First-principles data

Li3Mg2Ni2IrO8 [Cmm2] was studied in r2SCAN+U, where its elastic shear modulus equals 88 GPa and its Young's modulus of elasticity equals 219 GPa.
Within r²SCAN, CoAlB4 [Cmmm] is found to have an elastic shear modulus of 65 GPa and a Young's modulus of elasticity of 177 GPa.
Cr3Co2SiC [Fd-3m] was studied in GGA-PBEsol, where its elastic shear modulus equals 151 GPa and its Young's modulus of elasticity equals 384 GPa.
zinc-blende manganese monotelluride was studied in r²SCAN, where its elastic shear modulus equals 12 GPa and its Young's modulus of elasticity equals 33 GPa. Measurements on MnTe (F-43m) find a Young's modulus of 34 GPa (film, nanoindentation on the).
FeNi2Ge2As [Pnma] was studied in GGA-PBEsol, where its elastic shear modulus equals 78 GPa and its Young's modulus of elasticity equals 201 GPa.
Within r²SCAN, C2 Ge1 Hf3 [P6₃/mmc, no. 194] is found to have an elastic shear modulus of 130 GPa and a Young's modulus of elasticity of 316 GPa.
Mn2 O6 Si1 [Pnnm, no. 58] was studied in r2SCAN+U, where its elastic shear modulus equals 154 GPa and its Young's modulus of elasticity equals 389 GPa.
Cs2MnH9 [P63/mmc] was studied in r²SCAN, where its elastic shear modulus equals 7 GPa and its Young's modulus of elasticity equals 19 GPa.
calcium orthosilicate [Pna2₁, no. 33] was studied in r²SCAN, where its elastic shear modulus equals 45 GPa and its Young's modulus of elasticity equals 116 GPa. As measured, Ca2SiO4 (phase not stated) has a Young's modulus of 140 GPa.
Within r2SCAN+rVV10, Cd2AlAsS2 [R3m] is found to have an elastic shear modulus of 23 GPa and a Young's modulus of elasticity of 63 GPa.
Within r²SCAN, titanium manganese copper oxide (Ti₁₃Mn₅Cu₆O₄) [C2/m, no. 12] is found to have an elastic shear modulus of 91 GPa and a Young's modulus of elasticity of 226 GPa.
calcium iridium germanide (CaIrGe₂) [Cmcm, no. 63] was studied in r²SCAN, where its elastic shear modulus equals 38 GPa and its Young's modulus of elasticity equals 97 GPa.
Within r2SCAN+U, Al1 B2 Mo1 O6 [R32, no. 155] is found to have an elastic shear modulus of 110 GPa and a Young's modulus of elasticity of 281 GPa.
Within r²SCAN, Al2 As2 Ga1 Li1 Se2 [Pmc2₁, no. 26] is found to have an elastic shear modulus of 28 GPa and a Young's modulus of elasticity of 71 GPa.
ZrTaN3 [Ibca] was studied in r²SCAN, where its elastic shear modulus equals 118.8 GPa and its Young's modulus of elasticity equals 309 GPa.
Within r²SCAN, hexagonal Cr₅Si₃ is found to have an elastic shear modulus of 123 GPa and a Young's modulus of elasticity of 293 GPa.